## LiInO2 (I41/amd)
HSE results
calculated least direct gap: 4.11 eV

## Rb2O2 (Immm)
HSE results
calculated least direct gap: 3.48 eV
calculated band gap with spin-orbit coupling: 3.40 eV

## Cu₃IO₄ (Fm3̄m)
r²SCAN results
calculated least direct gap: 0.58 eV

## HoRbTe₂ (R3̄m)
HSE results
remark: 4f levels left out
calculated least direct gap: 2.95 eV
calculated band gap with spin-orbit coupling: 1.66 eV

## Bi₂SeS₂ (Pnma)
HSE results
calculated least direct gap: 1.46 eV

## In₂Pt₂O₇ (Fd3̄m)
HSE results
calculated least direct gap: 3.82 eV

## SnHgCu₂Te₂S₂ (C2)
HSE06+D3 results
calculated least direct gap: 0.74 eV
calculated band gap with spin-orbit coupling: 0.64 eV
density: 6.50 g/cm³
energy above competing phases: 32 meV/atom

## TlBO3 (R-3c)
HSE results
calculated least direct gap: 2.86 eV
density: 7.64 g/cm³
energy above competing phases: -14 meV/atom

## α-SnSe (Pnma)
HSE results
calculated least direct gap: 1.07 eV
calculated band gap with spin-orbit coupling: 0.90 eV
observed: smallest direct gap 1.05 eV (orthorhombic layered Pmcn, 300 K, polarised white-light reflection/transmission), band gap 0.9 eV (Pnma, indirect)

## Ag2HgSiSe2S2 (C2)
r2SCAN+rVV10 results
calculated least direct gap: 0.93 eV

## Cs₂AsTe₃ (P2₁/c)
HSE results
calculated least direct gap: 1.51 eV

## AlInCu₂Se₂S₂ (P1)
HSE results
calculated least direct gap: 1.73 eV
calculated band gap with spin-orbit coupling: 1.72 eV

## Li₄NCl (R3̄m)
HSE results
calculated least direct gap: 3.04 eV

## MgZrS₃O₁₂ (R3̄)
HSE results
calculated least direct gap: 6.09 eV

## ErTlTe₂ (R3̄m)
HSE results
remark: 4f levels left out
calculated least direct gap: 2.01 eV
calculated band gap with spin-orbit coupling: 0.83 eV

## CuCsTe₃ (C2/c)
HSE results
calculated least direct gap: 1.20 eV
calculated band gap with spin-orbit coupling: 0.88 eV
density: 5.05 g/cm³
energy above competing phases: 43 meV/atom

## CdAlSbSe (R3m)
HSE results
calculated least direct gap: 1.27 eV

## LiGe₃AsTe₅ (R3m)
HSE results
calculated least direct gap: 0.90 eV
calculated band gap with spin-orbit coupling: 0.50 eV

## HfBi₄Si₅O₁₈ (Pm)
HSE results
calculated least direct gap: 5.18 eV
density: 5.93 g/cm³
energy above competing phases: 62 meV/atom

## Zn3V2O8 (Cmce)
HSE results
calculated least direct gap: 4.41 eV
observed: band gap 2.96 eV (powder, UV-vis absorption edge with integrating sphere)

## CuCdGaS3 (Cm)
HSE results
calculated least direct gap: 1.42 eV
calculated band gap with spin-orbit coupling: 1.42 eV

## EuCe₂BaO₆ (Pmc2₁)
HSE results
calculated least direct gap: 1.49 eV
density: 6.78 g/cm³
energy above competing phases: 56 meV/atom

## NdOCl (P4/nmm)
r2SCAN+rVV10 results
remark: 4f levels left out
calculated least direct gap: 5.07 eV
observed: NdOCl (P4/nmm): band gap 4.57 eV (nanostructure)

## Be₄OsZr (F4̄3m)
r²SCAN results
calculated least direct gap: 0.27 eV

## AlIn₂As₃ (I4̄m2)
HSE results
calculated least direct gap: 1.13 eV
calculated band gap with spin-orbit coupling: 1.01 eV

## Sr₆ZnHfB₆O₁₈ (R3̄)
HSE results
calculated least direct gap: 6.58 eV

## hexagonal FeInO3 (P63/mmc)
HSEsol results
calculated least direct gap: 3.02 eV
density: 6.34 g/cm³
energy above competing phases: 13 meV/atom

## BeBa₂N₂ (I4/mmm)
HSE results
calculated least direct gap: 1.71 eV
calculated band gap with spin-orbit coupling: 1.65 eV

## MgGaF5 (C2/c)
HSE results
calculated least direct gap: 8.13 eV

## GaAlP₂O₈ (P3₂21)
HSE results
calculated least direct gap: 7.18 eV

## BaSi₄O₉ (P6̄c2)
r²SCAN results
calculated least direct gap: 5.25 eV

## CaGa2S4 (Cccm)
HSE results
calculated least direct gap: 3.92 eV
calculated band gap with spin-orbit coupling: 3.74 eV
observed: CaGa2S4 (orthorhombic, Fddd): band gap 4.2 eV